{"formula": "Na3TaF8", "sg": "C2/c", "xc": "r2SCAN", "cell volume per atom [Å^3/atom]": 12.2, "expt.": "volume 12.42 Å³/atom (diffraction)"}
{"formula": "Sc4CoZn3", "sg": "P4/mmm", "xc": "r2SCAN", "d(log moment)/d(log volume)": 1.25, "bulk modulus B [GPa]": 85.4}
{"formula": "La2Ir2Sn", "sg": "No. 15", "xc": "r2SCAN", "optical absorption per unit volume of a small spherical particle in water between 400 and 700 nm [μm²/μm³]": 13, "optical absorption per unit volume of a small spherical particle in water between 700 and 1350 nm [μm²/μm³]": 5.1}
{"formula": "LaSc2Zr", "sg": "No. 47", "xc": "r2SCAN", "Fermi-level density of states [per eV per atom]": 1.05}
{"formula": "C14H8Mn2N2O10", "sg": "No. 14", "xc": "HSE06", "calculated bandgap energy [eV]": 2.66}
{"formula": "Mg2SiTe4", "sg": "No. 62", "xc": "r2SCAN+rVV10", "valence-band separation E_v1 − E_v2 [eV]": 0.01}
{"formula": "DyRh2Si2", "sg": "No. 139", "xc": "r2SCAN", "enthalpy of formation [eV atom⁻¹]": -1.20}
{"formula": "Ni4Pt5Ag", "sg": "No. 123", "xc": "r2SCAN", "mean Bader charge on nickel atoms [e]": 0.45, "mean Bader charge on platinum atoms [e]": -0.41, "mean Bader charge on silver atoms [e]": 0.22}
{"formula": "Sc2Pt3AuSi4", "sg": "No. 115", "xc": "r2SCAN", "cell volume per atom [Å^3/atom]": 16.6}
{"formula": "Sr2Rh3Sn", "sg": "No. 166", "xc": "r2SCAN", "real part of the dielectric function at 633 nm": -5.9, "optical dielectric constant (imaginary part, 633 nm)": 19}
{"formula": "Sr2LuCrO6", "sg": "No. 12", "xc": "r2SCAN+U", "spin splitting between the valence band edges [eV]": 0.35, "spin splitting between the conduction band edges [eV]": 0.96}
{"formula": "Ca4CdF10", "sg": "No. 166", "xc": "r2SCAN shifted to the HSE06 gap", "n_o(589 nm)": 1.50, "index of refraction along c at a wavelength of 589 nm": 1.49}
{"formula": "Ti4InC", "sg": "No. 63", "xc": "r2SCAN", "d(log moment)/d(log volume)": 2.36, "bulk modulus B [GPa]": 130}
{"formula": "Ca6S5", "sg": "C2/m", "xc": "r2SCAN+rVV10", "enthalpy of formation [eV atom⁻¹]": -2.21}
{"formula": "C28H26N2O4Ti", "sg": "C2", "xc": "r2SCAN+rVV10", "d_NN(H–C) [Å]": 1.08, "d_NN(C–O) [Å]": 1.19, "d_NN(N–C) [Å]": 1.19, "closest C–C contact distance [Å]": 1.38, "d_NN(N–Ti) [Å]": 2.00}
{"formula": "Rb3CaSn2Cl9", "sg": "No. 164", "xc": "r2SCAN+rVV10", "average electron effective mass [mₑ]": 0.70}